First-principles data

- δ-tungstia: HSE06 computed band gap 2.99 eV; vs observed: band gap 2.75 eV (triclinic delta)
- TiTaCr (No. 15): r²SCAN computed band gap 0.00 eV
- BaTe (barium monotelluride) (No. 63): r²SCAN computed band gap 1.70 eV
- In2SnO5 (No. 2): r2SCAN+rVV10 computed band gap 1.25 eV
- IrN2 (Pa-3): HSE06 computed band gap 0.00 eV
- CuHfTaTe5 (No. 12), no spin: r2SCAN+rVV10 computed band gap 0.00 eV
- K2NaAlH6 (Fm-3m): HSE06 computed band gap 3.49 eV
- GaRuNbO6 (No. 4): r²SCAN computed band gap 0.00 eV
- Nb2Fe (No. 63): r²SCAN computed band gap 0.00 eV
- TlAuSe2 (No. 127): optB86b-vdW computed band gap 0.00 eV
- LiZn2ScS4 (No. 164): HSE06 computed band gap 2.67 eV
- Ca3Fe2B4C4AsP (No. 41): r²SCAN computed band gap 0.00 eV